DFT results

We ran r²SCAN on monoclinic La2NiSnO6 (P2_1/c) (+1% biaxial strain in the (001) plane) and found that its net spin moment is 0.20 μB/atom.
When tetragonal ordered PbMo0.5W0.5O4 (I-4) is calculated with GGA-PBE, the theoretical E_g (direct) is 2.976 eV.
When PdFe2Co (P-6m2) is calculated with GGA-PBE, the formation energy from the elements is 0.10 eV/atom.
We ran MACE-MPA-0 (machine-learned potential) on β-Sn3N4 (P6_3/m) and found that its Voigt–Reuss–Hill shear modulus is 36.58 GPa, its E_VRH is 100.2 GPa, its relative energy vs. the I-43d polymorph is -23.89 meV atom⁻¹, its Voigt-Reuss-Hill Poisson ratio ν_VRH is 0.370, its Vickers hardness predicted by an empirical model is 5.524 GPa and its longitudinal wave speed c_L in a polycrystal is 5.560 km s⁻¹. As measured, Sn3N4 (Fd-3m) has a nanoindentation hardness of 13 GPa (polycrystal, load 0.003 N, nanoindentation). As measured, Sn3N4 (γ, spinel, Fd-3m) has a shear modulus of 64 GPa (nanoindentation).
We ran vdW-DF-C09 on Ta5Ti2C6Si (R3m) and found that its theoretical bandgap energy is 0.00 eV.
When cubic CuZr (Pm-3m) (+1.5% biaxial strain in the (111) plane) is calculated with PET-OMat-S (machine-learned potential), the strain energy per atom is 4.154 meV atom⁻¹ and the mean in-plane normal stress in the tension-positive convention is 2.562 GPa.
We ran GGA-PBEsol on a 2D slab of ordered W0.5Mo0.5STe (remark: doubtful) and found that its conduction band minimum below the vacuum level is 3.28 eV.
When CuBiO2 (P4mm) is calculated with vdW-DF-cx, the near-Fermi-level density of states (DOS, window half-width ≈ 0.2 eV) is 0.180 states/eV per atom and the avg. Fermi velocity v_F is 5.384 10⁵ m/s.
We ran GGA-PBEsol on TiNbCN (P3m1) and found that its cell parameter a is 2.962 Å, its c is 5.527 Å, its volumetric mass density is 6.595 g cm⁻³ and its ⟨d_NN⟩ is 2.188 Å.
When L11 CuPt (R-3m) is calculated with PET-OMat-S (machine-learned potential), the volume per atom is 13.9 Å³ per atom.
When orthorhombic Ti3Mn3InSb (Amm2) (+1.6% biaxial strain in the (001) plane) is calculated with optB88-vdW (remark: doubtful), the net spin moment is 0.54 μB/atom.
When monoclinic CSi2N4 (P2_1/m) is calculated with DFT-LDA, the lowest zone-centre optic mode frequency (negative when imaginary) is 152.3 1/cm.